Computed values

At the DFT (r2SCAN) level, ZrCuGe2 (P4/nmm) shows a Bader volume averaged over Zr sites of 14.3 Å³, a Bader volume averaged over Cu sites of 12.9 Å³ and a Bader volume averaged over Ge sites of 19.4 Å³.

According to DFT (r2SCAN), CoRh2Ir8 (C2/m) has a magnetic moment of 0.00 μB per atom.

At the r2SCAN+rVV10 level, C18H18N8Pd (P-1) shows a ΔEf of -0.02 eV/atom.

At the r2SCAN+rVV10 level, C12H8Br2MnN4 (Pnnm) shows an average partial charge on manganese by Bader partitioning of 1.39 e, an average partial charge on carbon by Bader partitioning of 0.36 e, an average partial charge on nitrogen by Bader partitioning of -1.31 e, an average partial charge on hydrogen by Bader partitioning of 0.11 e and an average partial charge on bromine by Bader partitioning of -0.70 e.

At the r2SCAN+rVV10 shifted to the HSE06 gap level, SrYAgTe3 (P21/m) shows a calculated absorption threshold measured from the band-gap energy of 0.61 eV, a direct absorption onset at α = 10 μm⁻¹ of 2.84 eV, an optical absorption coefficient for vertical transitions at a wavelength of 589 nm of 1.5 per μm and an ideal solar conversion efficiency of a 0.5 micron thick PV cell without phonon-assisted absorption of 16.6 %.

According to DFT (r2SCAN), Au3In (Pm-3m) has a volume per atom of 18.4 Å³/atom. Experimentally, Au3In (Pmmn) has a volume of 17.98 Å³/atom (diffraction).

At the DFT (r2SCAN) level, Yb2InGe2 (P4/mbm) shows an unscreened Drude plasma energy of 2.80 eV, a smallest principal value of unscreened ħω_p of 2.52 eV, a lowest bulk plasmon energy of 13.59 eV, a fraction of incident sunlight absorbed by an opaque specimen of 45 %, a T_vis of a 10 nm film of 23 % and a hyperbolic window width of 0.00 eV.

According to DFT (r2SCAN), Ti6VBi2 (P-62m) has a Fermi-level DOS including spin-orbit effects of 0.82 per eV per atom.